Computed values

* V3Mn3Sn2 (P-6m2): PW91 net moment 0.44 μB per atom
* FeCoB2 (Amm2, No. 38): PBEsol net moment 0.16 μB per atom
* Fe2Pt4CuNi (Pmma, No. 51), 2 + 2 superlattice: PBE net moment 1.09 μB per atom
* FeB (iron monoboride) (Pnma, No. 62): WC net moment 0.55 μB per atom [expt.: saturation moment per atom 0.55 μB (beta-FeB type, 4 K, magnetometry)]
* Ag2CoSn (Pm, No. 6): LDA net moment 0.31 μB per atom
* Fe2Rh2N (P4/mmm, No. 123): PBE net moment 1.30 μB per atom
* Y2Fe2CuNi6Pt (P-6m2), 1 + 1 superlattice: PBEsol net moment 0.59 μB per atom
* Mn2Al2SiGe (P4mm), 1 + 1 superlattice: PBEsol net moment 0.56 μB per atom
* ordered ScTa0.5Nb0.5RuFe (P4mm, No. 99), 1 + 1 superlattice: PBEsol net moment 0.02 μB per atom
* Cr2S2Se, ultrathin sheet: LDA (VWN) (remark: doubtful: the cells may be in different spin or electronic states, so their differences needn't come from the stated change) net moment 0.96 μB per atom
* CrMoNi6 (Pmm2, No. 25), 1 + 1 superlattice: PBEsol net moment 0.20 μB per atom
* La2MnCoSiGe (Pmm2, No. 25), 1 + 1 superlattice: PBE net moment 0.11 μB per atom
* MnFe2Co (P-6m2, No. 187): revPBE (remark: doubtful) net moment 0.69 μB per atom
* Ni2MnFe (P-6m2, No. 187), 1 + 1 superlattice: PW91 net moment 0.72 μB per atom
* NaCuIn2I8 (P3m1, No. 156), 1 + 1 superlattice: r2SCAN+D3(BJ) net moment 0.00 μB per atom
* CoPtCu2 (P4mm): PBE net moment 0.48 μB per atom